Benchmark for RbAuF4 (I4/mcm)

Density
- calculated, HSE06: 4.97 g/cm³
- calculated, r2SCAN+rVV10: 5.45 g/cm³
- calculated, PBE: 4.79 g/cm³
- calculated, HSEsol: 5.27 g/cm³
- calculated, r2SCAN: 5.23 g/cm³
- calculated, PBE0: 4.97 g/cm³
- expt.: 5.25 g/cm³ (KBrF4 type, powder, X-ray density)

Volume
- calculated, r2SCAN: 18.96 Å³/atom
- calculated, HSE06: 19.96 Å³/atom
- calculated, PBE: 20.73 Å³/atom
- calculated, PBE0: 19.94 Å³/atom
- calculated, r2SCAN+rVV10: 18.21 Å³/atom
- calculated, HSEsol: 18.81 Å³/atom
- expt.: 18.86 Å³/atom (diffraction)